DFT results

According to HSE06@PBE, Zn2SnO4 (Pbam) (+0.5% biaxial strain in the (001) plane) has a theoretical energy band gap of 3.0 eV. At the LAK level, Sc2MoN2O2 (P-6m2) shows a theoretical energy band gap of 0.0 eV. According to GGA-PBEsol, ScNbN2I2 (P-6m2) has a theoretical energy band gap of 0.0 eV. According to HSE, TiSi₃C₄ (P3m1) has a theoretical energy band gap of 1.6 eV. When unstrained CuMnSb (F-43m) is measured, the band gap is 0 eV (a metal, no gap). At the GGA-PBE level, copper manganese antimonide (CuMnSb) (I4̄m2) (+1% uniaxial strain along [001]) shows a theoretical energy band gap of 0.0 eV. When SrTe (Fm-3m) is measured, the smallest direct gap is 3.6 eV (optical spectroscopy). At the GGA-PBE level, rock-salt SrTe (Fm-3m) shows a theoretical energy band gap of 1.8 eV. In experiments on unstrained AlN (zincblende, F-43m), the band gap is 5.4 eV (0 K). At the GGA-PBE level, cubic AlN (F4̄3m) (-1.6% biaxial strain in the (001) plane) shows a theoretical energy band gap of 3.2 eV. At the GGA-PBEsol level, Zn₃PSb (Pmm2) (+2.4% biaxial strain in the (001) plane, other dimensions held) shows a theoretical energy band gap of 0.0 eV.